Calculations on Si3As2O9 (P63/m) with HSE06 yield a computed minimum direct band gap of 6.65 eV.
Calculations on tetragonal Ag2InGaS4 (I-4) with HSE06 yield a computed minimum direct band gap of 1.83 eV.
Calculations on rhombohedral Y4Ti3SnO14 (R-3m) with HSE06 yield a computed minimum direct band gap of 4.86 eV, a mass per unit volume of 5.36 g/cm³ and an energy relative to competing phases of 6 meV per atom.
With HSE06+D3, we obtain for wurtzite InAs (P63mc) a computed minimum direct band gap of 0.65 eV, a mass per unit volume of 5.76 g/cm³ and an energy relative to competing phases of 9 meV per atom. In experiments on InAs (sphalerite, F-43m), the density is 5.66 g/cm³. In experiments on InAs (wurtzite, P63mc), the band gap is 0.44 eV (nanostructure, 300 K, polarized photocurrent spectroscopy).
With HSE06, we obtain for stannite Cu2ZnSiTe4 (I-42m) a computed minimum direct band gap of 1.16 eV and a computed band gap including spin-orbit coupling of 0.81 eV. In experiments on Cu2ZnSiTe4 (I-42m), the band gap is 1.47 eV (stannite, 300 K, direct) and the band gap is 1.47 eV (tetragonal).
Calculations on monoclinic Ca2Ge3O8 (C2/m) with HSE06 yield a computed minimum direct band gap of 5.45 eV and a computed band gap including spin-orbit coupling of 5.12 eV.
Calculations on trigonal Sr2(CN2)F2 (P-3m1) with HSE06 yield a computed minimum direct band gap of 4.97 eV, a mass per unit volume of 3.55 g/cm³ and an energy relative to competing phases of 6 meV per atom.
Calculations on rhombohedral Sc3AlO6 (R-3) with HSE06 yield a computed minimum direct band gap of 6.36 eV.
Calculations on tetragonal Ca4Sb2Te (I-42d) with HSE06 yield a computed minimum direct band gap of 2.10 eV, a computed band gap including spin-orbit coupling of 1.68 eV, a mass per unit volume of 4.13 g/cm³ and an energy relative to competing phases of -16 meV per atom.
With HSE06, we obtain for perovskite GdScO3 a computed minimum direct band gap of 6.18 eV.
Calculations on tetragonal CuGaSe2 (P-4m2) with HSE06 yield a computed minimum direct band gap of 0.95 eV, a mass per unit volume of 5.47 g/cm³ and an energy relative to competing phases of 13 meV per atom. Experimentally, CuGaSe2 (chalcopyrite, I-42d) has a band gap of 1.68 eV and a density of 5.56 g/cm³.
Calculations on Cu3TaTe2Se2 (Cmm2) with HSE06 yield a computed minimum direct band gap of 2.45 eV.
Calculations on monoclinic Sr2LuBiO6 (P21/c) with HSE06 yield a computed minimum direct band gap of 3.97 eV.
Calculations on monoclinic TlYP2Se6 (P21) with HSE06 yield a computed minimum direct band gap of 2.49 eV and a computed band gap including spin-orbit coupling of 2.19 eV.
With HSE06, we obtain for SrAu2GeSe4 (I222) a computed minimum direct band gap of 1.14 eV.
Calculations on Tl2Cu2SnTe4 (Fmm2) with HSE06 yield a computed minimum direct band gap of 0.93 eV.